DFT results

When Ag2Cu5Mn3 (P4/mmm, #123) is calculated with DFT-PBEsol, the volume per atom is 13.1 A^3/atom.

We ran SevenNet-l3i5 (machine-learned potential) on In4PAsSb2 (R3m) and found that its volume per atom is 32.3 A^3/atom.

When TaCrC2 (P-6m2) (at 5 GPa) is calculated with DFT-PBE, the volume per atom is 11.5 A^3/atom.

We ran DFT-r2SCAN on N7Sc5Y2 (R-3m, #166) (-2.25% biaxial strain parallel to (0001)) and found that its volume per atom is 11.9 A^3/atom.

We ran PET-MAD-S 1.6 (machine-learned potential) on AlIn3N4 (Pm, #6) (-2.25% strain applied along the [010] axis) and found that its volume per atom is 14.0 A^3/atom.

When nickel germanide (F-43m, #216) is calculated with DFT-PBEsol, the volume per atom is 18.0 A^3/atom. In the lab, NiGe (Pnma) shows a volume of 13.40 Å³/atom (diffraction).

We ran DFT-PBEsol on Fe2NiPd (P4/mmm, #123) and found that its volume per atom is 12.3 A^3/atom.

We ran PET-OMAD-S (machine-learned potential) on HfSi2Ti (Pmc21, #26) (+1% biaxial strain parallel to (001)) and found that its volume per atom is 15.9 A^3/atom.

We ran MACE-MPA-0+D3(BJ) (machine-learned potential) on Cl3I3La2 (Amm2, #38) (-1.5% strain applied along the [100] axis) and found that its volume per atom is 31.6 A^3/atom.

When N3Nb2Ru (I4/mmm, #139) is calculated with DFT-PBE, the volume per atom is 10.7 A^3/atom.

We ran SevenNet-l3i5 (machine-learned potential) on Gd2MnFeSi2 (P-4m2) and found that its volume per atom is 18.3 A^3/atom.

When Gd2RhSi3 (P63/mmc) is calculated with PBE+U, the volume per atom is 19.6 A^3/atom.

When C2CrTa2 (R-3m, #166) (NM calculation) is calculated with DFT-PBEsol, the volume per atom is 11.5 A^3/atom.

We ran DFT-PBE on hexagonal gallium nitride and found that its volume per atom is 11.8 A^3/atom. As measured, it has a volume of 11.52 Å³/atom (diffraction).

When hexagonal cadmium telluride is calculated with DFT-PBE, the volume per atom is 36.4 A^3/atom. Measurements on CdTe (F-43m) find a volume of 34.01 Å³/atom (diffraction).

When B3CTi4 (Pm, #6) (+2.4% biaxial strain parallel to (001)) is calculated with DFT-PBE, the volume per atom is 10.6 A^3/atom.